{"compound": "chromium hexafluoride (CrF6)", "space_group": "R-3, rhombohedral", "method": "vdW-DF3-opt2", "remark": "without LO-TO splitting", "highest Γ-point phonon frequency [cm-1]": 702}
{"compound": "Be2Hg5Te7", "space_group": "R3m, rhombohedral", "method": "PET-OMat-S (machine-learned potential)", "remark": "without LO-TO splitting", "highest Γ-point phonon frequency [cm-1]": 476}
{"compound": "Al3AsSb2", "space_group": "Pmm2, orthorhombic", "method": "PET-OMat-S+D3(BJ) (machine-learned potential)", "remark": "without LO-TO splitting", "highest Γ-point phonon frequency [cm-1]": 359}
{"compound": "In2Al2PSb3", "space_group": "R3m, rhombohedral", "system": "(0001)-plane biaxial strain: -2%", "method": "DFT (r2SCAN)", "remark": "without LO-TO splitting", "highest Γ-point phonon frequency [cm-1]": 415}
{"compound": "tetragonal STO", "space_group": "I4/mcm, tetragonal", "system": "+2% [100] uniaxial strain", "method": "DFT (r2SCAN)", "remark": "without LO-TO splitting", "highest Γ-point phonon frequency [cm-1]": 827, "measured": "unstrained SrTiO3 (cubic perovskite, Pm-3m): highest zone-centre phonon 546 cm⁻¹ (earlier experimental reports)"}
{"compound": "InPS", "space_group": "P21/m, monoclinic", "method": "DFT-PBEsol", "remark": "without LO-TO splitting", "highest Γ-point phonon frequency [cm-1]": 368}
{"compound": "MoPt4", "space_group": "I4/m, tetragonal", "system": "biaxially strained by +1% in the (001) plane, cell otherwise fixed", "method": "MEAM (force field)", "remark": "without LO-TO splitting", "highest Γ-point phonon frequency [cm-1]": 171}
{"compound": "anti-NiAs-type niobium nitride", "method": "PET-OMat-S (machine-learned potential)", "remark": "without LO-TO splitting", "highest Γ-point phonon frequency [cm-1]": 643}